DFT results

fcc Ar by HSE06+D3 (remark: doubtful: two programs disagree under rVV10) => lattice parameter along the a axis 5.576 angstrom, mean nearest-neighbor separation 3.943 angstrom, shortest interatomic distance involving Ar 3.943 angstrom [expt.: a = 5.311 Å (fcc, 40 K)]
Lu6PdIn2 (space group P-62m, no. 189) by r²SCAN => lattice parameter along the a axis 8.529 angstrom, lattice parameter c 3.711 angstrom, ρ 9.844 g/cc, mean nearest-neighbor separation 3.050 angstrom
C5H5Br2N (space group Pca21), at 3 GPa by r2SCAN+D3(BJ) => lattice parameter along the a axis 14.12 angstrom, b 4.001 angstrom, lattice parameter c 10.40 angstrom, ρ 2.700 g/cc, mean nearest-neighbor separation 1.230 angstrom, shortest center-to-vertex distance in the N coordination polyhedron 1.058 angstrom [expt.: C5H5Br2N (Pca21): a = 14.273, b = 4.601, c = 10.753 Å (297 K, X-ray diffraction, on the paper's own axes)]
CuCl2, ultrathin sheet by PBEsol => lattice parameter along the a axis 3.229 angstrom, mean nearest-neighbor separation 2.253 angstrom, height difference Δz between the highest and lowest atoms 2.728 angstrom
YBa2Ag3O6 (space group P4/mmm), at 4 GPa by r²SCAN => lattice parameter along the a axis 4.031 angstrom, lattice parameter c 12.08 angstrom, ρ 6.625 g/cc, mean nearest-neighbor separation 2.196 angstrom, shortest center-to-vertex distance in the Ag coordination polyhedron 1.999 angstrom, maximum first-shell bond length around silver 2.023 angstrom
Ga4SeS3 (space group Cm, no. 8) by rev-vdW-DF2 => lattice parameter along the a axis 15.79 angstrom, b 3.660 angstrom, lattice parameter c 6.334 angstrom, ρ 4.158 g/cc, mean nearest-neighbor separation 2.371 angstrom, interaxial angle β in the conventional cell 97.63 deg
SnGe2Si3N8 (space group Pm, no. 6) by r²SCAN => lattice parameter along the a axis 7.865 angstrom, b 3.040 angstrom, lattice parameter c 7.985 angstrom, ρ 4.568 g/cc, mean nearest-neighbor separation 1.771 angstrom, interaxial angle β in the conventional cell 118.8 deg
PdSe2 (space group Pa-3), at 4 GPa by r²SCAN => lattice parameter along the a axis 6.156 angstrom, ρ 7.527 g/cc, mean nearest-neighbor separation 2.450 angstrom [expt.: PdSe2 (distorted pyrite-type orthorhombic, Pbca) at ambient pressure: density = 6.77 g/cm³]
Co2PdFe4 (space group I4mm), -1.6% biaxial strain in the (110) plane by r²SCAN => lattice parameter along the a axis 2.843 angstrom, lattice parameter c 20.54 angstrom, ρ 8.960 g/cc, mean nearest-neighbor separation 2.426 angstrom, shortest center-to-vertex distance in the Fe coordination polyhedron 2.376 angstrom, maximum first-shell bond length around iron 2.855 angstrom
GaBN2 (space group P-4m2, no. 115), uniaxial strain ε = +2% along [110] by HSE06 => lattice parameter along the a axis 2.835 angstrom, lattice parameter c 4.191 angstrom, ρ 5.354 g/cc, mean nearest-neighbor separation 1.709 angstrom, shortest center-to-vertex distance in the N coordination polyhedron 1.647 angstrom, maximum first-shell bond length around nitrogen 1.647 angstrom
C10H14MgN4O8 (space group P-1, no. 2) by HSE06+D3 => lattice parameter along the a axis 5.252 angstrom, b 7.293 angstrom, lattice parameter c 9.515 angstrom, ρ 1.664 g/cc, mean nearest-neighbor separation 1.140 angstrom, shortest center-to-vertex distance in the N coordination polyhedron 1.313 angstrom
NS2 (space group P42nm, no. 102), P = 8 GPa by r2SCAN+D3(BJ) => lattice parameter along the a axis 10.37 angstrom, lattice parameter c 3.382 angstrom, ρ 2.853 g/cc, mean nearest-neighbor separation 1.663 angstrom, shortest center-to-vertex distance in the N coordination polyhedron 1.550 angstrom, maximum first-shell bond length around nitrogen 1.637 angstrom [expt.: NS2 (P42nm) at ambient pressure: a = 11.25, c = 3.836 Å (single crystal, single-crystal X-ray diffraction); NS2 (phase not stated) at ambient pressure: density = 2.21 g/cm³]
In7PAs4Sb2 (space group R3m, no. 160) by r²SCAN => lattice parameter along the a axis 4.390 angstrom, lattice parameter c 75.39 angstrom, ρ 5.455 g/cc, mean nearest-neighbor separation 2.661 angstrom
Au2AsPO8 (space group P-4, no. 81) by PBEsol => lattice parameter along the a axis 5.981 angstrom, lattice parameter c 4.407 angstrom, ρ 6.614 g/cc, mean nearest-neighbor separation 1.699 angstrom
HfSn4Se10 (space group P-3m1, no. 164), uniaxial strain ε = -4.5% along [1-100] by HSE06+D3 => lattice parameter along the a axis 3.682 angstrom, lattice parameter c 32.06 angstrom, ρ 6.189 g/cc, mean nearest-neighbor separation 2.640 angstrom, shortest center-to-vertex distance in the Hf coordination polyhedron 2.633 angstrom, maximum first-shell bond length around hafnium 2.675 angstrom
Mg2Hf2Sc (space group I4/mmm, no. 139) by r²SCAN => lattice parameter along the a axis 3.156 angstrom, lattice parameter c 22.28 angstrom, ρ 6.743 g/cc, mean nearest-neighbor separation 3.134 angstrom
Te (space group R-3), at 0.5 GPa by HSE06 => lattice parameter along the a axis 12.23 angstrom, lattice parameter c 4.948 angstrom, ρ 5.946 g/cc, mean nearest-neighbor separation 2.793 angstrom, shortest center-to-vertex distance in the Te coordination polyhedron 2.793 angstrom, maximum first-shell bond length around tellurium 3.555 angstrom [expt.: Te (hexagonal-rhombohedral, P3121) at ambient pressure: density = 6.25 g/cm³]
BaCuSO (space group Pmmm, no. 47), uniaxial strain ε = -0.75% along [001] by r²SCAN => lattice parameter along the a axis 4.163 angstrom, b 4.374 angstrom, lattice parameter c 4.418 angstrom, ρ 5.138 g/cc, mean nearest-neighbor separation 2.401 angstrom, shortest center-to-vertex distance in the S coordination polyhedron 2.187 angstrom
SeOI2 (space group P21/c, no. 14), P = 1 GPa by rev-vdW-DF2 => lattice parameter along the a axis 9.267 angstrom, b 6.209 angstrom, lattice parameter c 8.005 angstrom, ρ 5.106 g/cc, mean nearest-neighbor separation 2.182 angstrom, average distance from the Se site to its first coordination shell 1.666 angstrom
BaHfAs2 (space group P63/mmc, no. 194) by r²SCAN => lattice parameter along the a axis 4.059 angstrom, lattice parameter c 14.76 angstrom, ρ 7.344 g/cc, mean nearest-neighbor separation 2.878 angstrom
Ti8SnGeN4O2 (space group Imm2), -2.4% biaxial strain in the (001) plane by r²SCAN => lattice parameter along the a axis 2.967 angstrom, b 22.75 angstrom, lattice parameter c 5.358 angstrom, ρ 6.082 g/cc, mean nearest-neighbor separation 2.155 angstrom, shortest center-to-vertex distance in the O coordination polyhedron 2.196 angstrom
CoPt2Ni9 (space group P-3m1, no. 164), (0001) plane strained biaxially by +0.5% by PBEsol => lattice parameter along the a axis 5.063 angstrom, lattice parameter c 6.138 angstrom, ρ 11.91 g/cc, mean nearest-neighbor separation 2.479 angstrom, shortest center-to-vertex distance in the Co coordination polyhedron 2.464 angstrom, maximum first-shell bond length around cobalt 2.532 angstrom
L12 PdCu3, uniaxial strain ε = -3% along [111] by r²SCAN => lattice parameter along the a axis 3.665 angstrom, ρ 10.03 g/cc, mean nearest-neighbor separation 2.557 angstrom, shortest center-to-vertex distance in the Pd coordination polyhedron 2.557 angstrom, maximum first-shell bond length around palladium 2.625 angstrom, avg. transverse strain εT 0.973 % [expt.: unstrained PdCu3 (L1_2 (AuCu3 type), Pm-3m): a = 3.7 Å (composition approximate)]
geikielite (MgTiO3) (space group R-3), R-3 order with 25% unlike pairs by HSE06 => lattice parameter along the a axis 5.043 angstrom, lattice parameter c 13.87 angstrom, ρ 3.920 g/cc, mean nearest-neighbor separation 1.898 angstrom [expt.: MgTiO3 (geikielite, R-3): a = 5.054, c = 13.905 Å (powder, 298 K, after cooling from 890 C, X-ray diffraction), density = 3.895 g/cm³]
C6H8O2 (space group C2/c, no. 15) by r2SCAN+D3(BJ) => lattice parameter along the a axis 19.50 angstrom, ρ 1.330 g/cc, mean nearest-neighbor separation 1.097 angstrom, interaxial angle β in the conventional cell 101.2 deg, shortest center-to-vertex distance in the H coordination polyhedron 1.013 angstrom, maximum first-shell bond length around hydrogen 1.093 angstrom [expt.: a = 20.01, b = 4.02, c = 15.82 Å (X-ray rotation and precession photographs, on the paper's own axes)]
In4Bi3Sb (space group I4mm, no. 107) by PBEsol => lattice parameter along the a axis 6.878 angstrom, lattice parameter c 9.759 angstrom, ρ 8.691 g/cc, mean nearest-neighbor separation 3.063 angstrom
LiTaO3 (space group R-3c, no. 167) by HSE06 => lattice parameter along the a axis 5.173 angstrom, lattice parameter c 13.69 angstrom, ρ 7.410 g/cc, mean nearest-neighbor separation 1.968 angstrom [expt.: a = 5.22, c = 13.763 Å (trigonal); LiTaO3 (R3c): density = 7.428 g/cm³ (stoichiometric composition)]
GeSi4C4Sn (space group I-4, no. 82) by r²SCAN => lattice parameter along the a axis 7.428 angstrom, lattice parameter c 4.756 angstrom, ρ 4.451 g/cc, mean nearest-neighbor separation 1.982 angstrom
Al2Se3 (space group Pna21, no. 33), uniaxial strain ε = +1.6% along [100] by r²SCAN => lattice parameter along the a axis 6.669 angstrom, b 10.95 angstrom, lattice parameter c 12.18 angstrom, ρ 4.344 g/cc, mean nearest-neighbor separation 2.415 angstrom, shortest center-to-vertex distance in the Se coordination polyhedron 2.368 angstrom [expt.: unstrained Al2Se3 (defect wurtzite, P63mc): density = 3.91 g/cm³]
InSe (space group C2/m, no. 12), uniaxial strain ε = -2% along [100] by HSE06+D3 => lattice parameter along the a axis 11.29 angstrom, b 4.070 angstrom, lattice parameter c 5.300 angstrom, ρ 5.583 g/cc, mean nearest-neighbor separation 2.655 angstrom, shortest center-to-vertex distance in the Se coordination polyhedron 2.655 angstrom [expt.: unstrained InSe (phase not stated): density = 5560 kg/m³]
Pt3ZrTeSe7 (space group P3m1), at 0.5 GPa by r2SCAN+D3(BJ) => lattice parameter along the a axis 3.774 angstrom, lattice parameter c 21.77 angstrom, ρ 8.390 g/cc, mean nearest-neighbor separation 2.576 angstrom, shortest center-to-vertex distance in the Se coordination polyhedron 2.517 angstrom, maximum first-shell bond length around selenium 2.691 angstrom
VFe2Pd6 (space group Fmmm), -2% uniaxial strain along [001] by PBEsol (remark: doubtful) => lattice parameter along the a axis 3.865 angstrom, b 11.30 angstrom, lattice parameter c 11.26 angstrom, ρ 10.82 g/cc, mean nearest-neighbor separation 2.589 angstrom, shortest center-to-vertex distance in the Pd coordination polyhedron 2.587 angstrom